| Crystal | System | Functional | Volume [Å³ per atom] | expt. |
|---|---|---|---|---|
| M-Nb2O5 | -1% uniaxial strain along [110] | r²SCAN+SOC | 14.1 | unstrained Nb2O5 (I4/mmm): volume = 14.29 Å³/atom (diffraction) |